First-principles data

| compound | symmetry | case | observed | theory | theoretical direct band gap [eV] |
|---|---|---|---|---|---|
| Pb2SnTiO6 | No. 123 | - | - | DFT (PBE) | 1.918 |
| yttrium niobate | No. 115 | external pressure of 12 GPa | YNbO4 (monoclinic fergusonite, C2/c) at ambient pressure: band gap = 4.56 eV (powder, 300 K, diffuse reflectance) | DFT (PBE) | 2.119 |
| ZrCoBi | No. 216 | - | - | B3LYP | 2.864 |
| β-silicon carbide | - | - | smallest direct gap = 6.0 eV (3C, 298 K) | DFT (r2SCAN) | 5.075 |
| Li2InScO4 | No. 164 | - | - | GW (G₀W₀@PBE) | 3.870 |
| B1 barium sulfide | - | - | smallest direct gap = 3.94 eV (NaCl type, single crystal, 2 K, direct gap at X point) | hybrid DFT (HSE06) | 3.412 |
| WMoS2Se2 | No. 156 | biaxial ε∥ = +3%, (0001) plane | WMoS2Se2 (alloy, P63/mmc): optical gap = 1.74 eV (nanostructure, UV-Vis absorbance) | PBE0@PBE | 2.452 |
| SnGe5Se2Te4 | Cm | -2% uniaxial strain along [001] | - | DFT (PBE) | 0.465 |